tin(II) bromide (SnBr2) (No. 12), +1.5% strain applied along the [100] axis
functional: DD-PBE0+SOC
calculated electronic band gap: 2.67 eV
experimental value: unstrained SnBr2 (Pnma): band gap = 3.4 eV (powder, 300 K, diffuse reflectance)